First-principles data

The neutral point defect V$_\text{C}$ (site 2 of 2) in Hf$_2$TaC$_3$ (Immm) (30-site supercell, all Δμ = 0 relative to the elemental phases) was studied in r²SCAN, where its formation energy equals 1.54 eV.
Within GGA-PBEsol, the (10-10) surface of BaTaS3 (P63/mmc) (18.0 Å film) (remark: doubtful) is found to have a density of states within about 0.2 eV of the Fermi energy of 0.266 states/eV per atom.
Within BLYP, the (010) surface of Ti2HfCN2 (Imm2) (8.7 Å film) (remark: doubtful: it includes the strain energy of another functional's geometry) is found to have a surface energy σ of 1.02 J/m².
A sheet of orthorhombic GeS (Pnma) (1 layer) was studied in rev-vdW-DF2, where its E$_{vac}$ − E$_{VBM}$ equals 5.14 eV. Measurements on GeS (orthorhombic layered, Pnma) find an ionisation energy of 5.74 eV (XPS).
Within BLYP, S-MgCuAl$_2$(001) (film thickness 10.6 Å) is found to have a density of states within about 0.2 eV of the Fermi energy of 0.466 states/eV per atom.
chalcopyrite AIS (I$\bar{4}$2d) was studied in GGA-PBEsol, where its a equals 5.801 Å, its length of lattice vector c equals 11.34 Å, its crystallographic density D$_x$ equals 4.992 g/cm^3, its mean NN distance equals 2.486 Å and its minimum nearest-neighbour distance equals 2.478 Å. As measured, it has a = 5.828, c = 11.19 Å (chalcopyrite, 298 K, low-temperature form) and a density of 5 g/cm³ (chalcopyrite, low-temperature form).
A sheet of rhombohedral BiI3 (R-3) (1 layer) was studied in HSE06+D3(BJ) (remark: doubtful: the k-points may have missed a band edge, or a crossing of bands), where its calculated E$_{gap}$ equals 3.31 eV. In experiments on BiI3 (6-layer polytype, R-3), the band gap is 2.8 eV (film, 1 layer, scanning tunnelling spectroscopy).
Within MACE-MPA-0 (machine-learned potential), the (11-20) surface of CdSiN2 (R3m) (6.3 Å film) is found to have a surface energy σ of 0.47 J/m².
PdNiBi$_2$ (P$\bar{3}$m1) was studied in GGA-PBE, where its incompressibility equals 91 GPa.
Within GGA-PBE, Hf$_3$CN$_2$(110) (I4/mmm) (film thickness 9.2 Å) is found to have a mean NN distance of 2.196 Å, a geometric slab thickness excluding atomic radii of 7.065 Å and a minimum nearest-neighbour distance of 2.099 Å.
Within GGA-PBEsol, ScIn2AlN4 (P2/m) is found to have an average high-frequency dielectric constant of 8.656 and an isotropically averaged refractive index n(λ → ∞) of 2.942.
Within GGA-PBE, the (100) surface of GaAl2As3 (I-4m2) (6.0 Å film) is found to have a calculated direct gap E$_g$,dir of 0.651 eV.